{"formula": "Hg3Ag", "sg": "Cmmm, no. 65", "xc": "HISS", "cell volume per atom [Å3/atom]": 22.2}
{"formula": "ScPd2Ga", "sg": "P4/mmm, no. 123", "experimental value": "ScPd2Ga (Fm-3m): volume 15.97 Å³/atom (diffraction)", "xc": "optB88-vdW", "cell volume per atom [Å3/atom]": 16.5}
{"formula": "pyrite-type ZnO2", "case": "under biaxial strain of +3% in the (001) plane", "xc": "AM05", "cell volume per atom [Å3/atom]": 10.0}
{"formula": "InGa2AsSb2", "sg": "P3m1, no. 156", "case": "under biaxial strain of -2.4% in the (0001) plane", "xc": "DFT-PBEsol", "cell volume per atom [Å3/atom]": 27.6}
{"formula": "Mg2InPN4", "sg": "Pmn21", "xc": "DFT-PBEsol", "cell volume per atom [Å3/atom]": 11.9}
{"formula": "AgHg2GaS4", "sg": "I-42m", "xc": "r2SCAN0+SOC", "cell volume per atom [Å3/atom]": 23.3}
{"formula": "Ti2Se", "sg": "P6_3/mmc, no. 194", "experimental value": "Ti2Se (Pnnm): volume 16.46 Å³/atom (diffraction)", "xc": "TM", "cell volume per atom [Å3/atom]": 17.2}
{"formula": "InGa6Sb7", "sg": "I-4m2, no. 119", "xc": "DFT-PBEsol", "cell volume per atom [Å3/atom]": 29.4}
{"formula": "NbRuRhPt", "sg": "Pmmm, no. 47", "xc": "DFT-PBEsol", "cell volume per atom [Å3/atom]": 14.5}
{"formula": "AlNbO4", "sg": "P2/c, no. 13", "xc": "DFT (LDA)", "cell volume per atom [Å3/atom]": 9.9}
{"formula": "B5N4P", "sg": "I-4", "case": "+0.8% uniaxial strain along [001]", "xc": "DFT (r2SCAN)", "cell volume per atom [Å3/atom]": 7.0}
{"formula": "CsGaCdBr6", "sg": "P312, no. 149", "xc": "DFT (r2SCAN)", "cell volume per atom [Å3/atom]": 37.8}
{"formula": "NaZnBi", "sg": "P63mc", "xc": "PET-OMat-S (machine-learned potential)", "cell volume per atom [Å3/atom]": 25.6}
{"formula": "Ba5SSe4", "sg": "Immm", "xc": "DFT (r2SCAN)", "cell volume per atom [Å3/atom]": 36.0}
{"formula": "sodalite-type Mg4P6N12S", "experimental value": "volume 12.37 Å³/atom (diffraction)", "xc": "MACE-MPA-0 (machine-learned potential)", "cell volume per atom [Å3/atom]": 12.3}
{"formula": "Sn4Ge7Pb", "sg": "P3m1", "xc": "PET-OMat-S (machine-learned potential)", "cell volume per atom [Å3/atom]": 29.7}
{"formula": "rock-salt MgSe", "sg": "Fm-3m, no. 225", "xc": "PET-OMat-S (machine-learned potential)", "cell volume per atom [Å3/atom]": 20.9}
{"formula": "Ti3Cu4", "sg": "I4/mmm", "case": "+1% uniaxial strain along [001]", "experimental value": "unstrained Ti3Cu4 (I4/mmm): volume 13.86 Å³/atom (diffraction)", "xc": "DFT-PBEsol", "cell volume per atom [Å3/atom]": 13.5}
{"formula": "GaN", "sg": "R3m, no. 160", "case": "at 7.5 GPa", "experimental value": "GaN (P63mc) at ambient pressure: volume 11.52 Å³/atom (diffraction)", "xc": "DFT-PBEsol", "cell volume per atom [Å3/atom]": 11.0}
{"formula": "NaCdClBr2", "sg": "P21/m", "xc": "DFT-PBEsol", "cell volume per atom [Å3/atom]": 27.8}
{"formula": "Bi4Se3O4", "sg": "Amm2, no. 38", "case": "under biaxial strain of -2.4% in the (010) plane", "xc": "SevenNet-0 (machine-learned potential)", "cell volume per atom [Å3/atom]": 19.7}
{"formula": "Rb2AgAlCl6", "sg": "Fm-3m, no. 225", "xc": "SevenNet-l3i5 (machine-learned potential)", "cell volume per atom [Å3/atom]": 26.8}
{"formula": "CuNbO3", "sg": "C2/m, no. 12", "case": "under biaxial strain of +0.8% in the (001) plane", "experimental value": "unstrained CuNbO3 (C2/m): volume 13.54 Å³/atom (diffraction)", "xc": "DFT-PBEsol", "cell volume per atom [Å3/atom]": 14.0}
{"formula": "Ti4AuAg", "sg": "Cmmm, no. 65", "xc": "EAM (force field)", "remark": "doubtful: it relaxed to a cell whose proportions differ from the given one's by over 8%", "cell volume per atom [Å3/atom]": 17.9}
{"formula": "ordered Mg0.2Hg0.2Zn0.6Te", "sg": "R3m, no. 160", "xc": "DFT (LDA)", "cell volume per atom [Å3/atom]": 29.7}
{"formula": "Mg3Cu2", "sg": "P-3m1, no. 164", "xc": "DFT-PBEsol", "cell volume per atom [Å3/atom]": 17.8}
{"formula": "ordered Zr0.5Ti0.5C", "sg": "Pmmn, no. 59", "xc": "DFT (r2SCAN)", "cell volume per atom [Å3/atom]": 11.7}
{"formula": "AgBiSBr2", "sg": "Cmcm, no. 63", "xc": "DFT-PBEsol", "cell volume per atom [Å3/atom]": 25.1}
{"formula": "ordered SnS0.2Se0.4Te0.4", "sg": "R3m, no. 160", "xc": "DFT-PBEsol", "cell volume per atom [Å3/atom]": 27.5}
{"formula": "TaF2Cl2", "sg": "P2/c, no. 13", "case": "at 4.5 GPa", "xc": "r2SCAN+rVV10", "cell volume per atom [Å3/atom]": 16.3}
{"formula": "ordered Cd0.8Zn0.2S", "sg": "I-4m2, no. 119", "xc": "DFT (LDA)", "cell volume per atom [Å3/atom]": 23.0}
{"formula": "Zr2V3Ir", "sg": "R-3m", "xc": "SevenNet-l3i5 (machine-learned potential)", "cell volume per atom [Å3/atom]": 16.6}